Calculated properties

Compound  Symmetry  System  Method  Remark  Result  lab value
strontium copper oxide SrCu₂O₃  Cmmm  under biaxial strain of -3.6% in the (010) plane, other dimensions fixed  r2SCAN  doubtful  elastic strain energy 29.07 meV atom⁻¹  -
MnFePtPd intermetallic  Pmmm  pressure: 5 GPa  PBEsol  -  first-shell Fe bond distance (max.) 2.690 Å; relative volume change -2.412 %  -
beta-GaS  -  P63/mmc symmetry prior to optimization  PBE+D3(BJ)  -  average volume per atom 21.5 Å³ per atom  volume = 21.57 Å³/atom (diffraction)
zinc platinum fluoride ZnPtF₆  R3̄  -  HSEsol  -  computed direct band gap 4.069 eV  -
Mo₂S₃Se  -  2D form, under an in-plane biaxial strain of +2%  GLLB-SC  -  computed energy band gap 1.92 eV  -
ThSbTe  P4/nmm  ε_biax = -2% in the (100) plane  PBEsol  doubtful  average DOS within approximately ±0.2 eV of the Fermi level 0.480 states/eV per atom  -
SiGe7  Cm  at 1 GPa  r2SCAN  -  a 14.76 Å; unit-cell edge length b 3.954 Å; c 6.848 Å; density 5.034 g/cc; average nearest-neighbor distance 2.417 Å; shortest Ge–neighbor distance in the first coordination shell 2.397 Å  -
In4P3N  P-43m  -  PBE  -  formation energy -0.06 eV atom⁻¹  -
zinc-blende SiGe  -  ε_biax = +2.4% in the (110) plane  HSE06  -  computed energy band gap 0.96 eV  Si0.5Ge0.5 (alloy, amorphous): optical gap = 1.45 eV (film, hydrogenated a-Si,Ge:H, about 50 at.% Ge, glow discharge, Tauc plot)
Li₄MgGeO₄  C2/m  -  PBEsol  -  density 3.371 g/cc; average nearest-neighbor distance 1.970 Å; a 11.35 Å; unit-cell edge length b 3.023 Å; c 5.601 Å; lattice angle β of the conventional cell 104.8 degrees  -
MgZn3O4  I-42m  +3% biaxial strain in the (100) plane  HSE06@PBE  -  computed direct band gap 2.840 eV  Mg0.25Zn0.75O (alloy, wurtzite, P63mc): band gap = 3.8 eV (film, 300 K, optical absorption)
NaLiMg2F6  Amm2  +2% biaxial strain in the (100) plane  r2SCAN  -  a 7.197 Å; unit-cell edge length b 2.997 Å; c 9.794 Å; density 3.027 g/cc; average nearest-neighbor distance 2.007 Å; shortest Li–neighbor distance in the first coordination shell 1.976 Å  -
IrRhCo₈ intermetallic  P3m1  ε_biax = +1.5% in the (0001) plane  MACE-MPA-0 (machine-learned potential)  -  elastic strain energy 7.743 meV atom⁻¹; mean in-plane normal stress in the tension-positive convention 6.699 GPa  -
NiO  P42/mmc  -  PBE  without LO-TO splitting  ω_max(Γ) 643 cm⁻¹  NiO (R-3m): highest zone-centre phonon = 398.6 cm⁻¹ (295 K, infrared reflectivity)
iron cobalt silicide FeCo₂Si₆  P3̄m1  -1% strain applied along the [0001] axis  PBEsol  -  computed energy band gap 0.00 eV  -
SnGeO₄  Cmmm  under biaxial strain of +3% in the (001) plane, other dimensions fixed  PBE+D3(BJ)  without LO-TO splitting  ω_max(Γ) 703 cm⁻¹  -